crystal; symmetry; system; functional; remark; calculated energy gap [eV]; experiment
3R-molybdenum disulphide; R3m, #160; (0001) biaxial strain, ε = +2.25%; GFN1-xTB (tight binding); doubtful: it relaxed to a cell whose proportions differ from the given one's by over 8%; 0.77; -
ordered AlSe0.5S0.5; -; 2D sheet; r²SCAN; -; 2.33; -
ordered W0.25Mo0.75O3; Pm, #6; +1.2% strain applied along the [100] axis; rev-vdW-DF2; -; 1.58; -
thortveitite-type magnesium pyroarsenate; C2/m, #12; +3% biaxial (010) strain at constant perpendicular cell length; PBE0@PBE; -; 5.51; -
Ba2TaSnO6; P4/mmm, #123; -; WC; -; 0.00; -
hafnium germanate (HfGeO4); P4/nbm, #125; -; vdW-DF-cx; -; 3.85; -
potassium hexafluorostannate (K2SnF6); P-3m1, #164; -; DFT-LDA; -; 5.01; -
PTaC2; P3m1; -; DFT-LDA; -; 0.00; -
magnesium fluoride (MgF2); Imma, #74; input structure in space group C2/m; AM05; -; 6.66; MgF2 (P42/mnm): band gap 12.4 eV (reflectance)
bismuth sodium titanate (NaBiTi2O6); C2/m, #12; (100) biaxial strain, ε = -2%; r²SCAN; -; 3.09; unstrained NaBiTi2O6 (alloy, R3c): band gap 3.26 eV (diffuse reflectance)
KTO (KTaO3); R-3, #148; -; HSE06@PBE; -; 6.53; KTaO3 (perovskite, Pm-3m): band gap 3.5 eV (approximate)
WSeTe; P-6m2, #187; -; GW (G0W0@PBE); -; 0.98; -
GeSc2Se2Te2; Imm2; +1% uniaxial strain along [010]; GGA-PBEsol; -; 0.25; -
niobium(V) oxide (Nb2O5); Pbam, #55; at a pressure of 10 GPa; GGA-PBEsol; -; 1.70; Nb2O5 (phase not stated): band gap 3.4 eV (n-type)
ScSbSeTe2; -; 2D sheet, +1% uniaxial strain along the shortest lattice vector, other dimensions fixed; HSE; doubtful: the k-points may have missed a band edge, or a crossing of bands; 1.26; -
Sr2TiNbO6; P4/mmm, #123; -3% biaxial (001) strain at constant perpendicular cell length; GGA-PBE; -; 0.00; -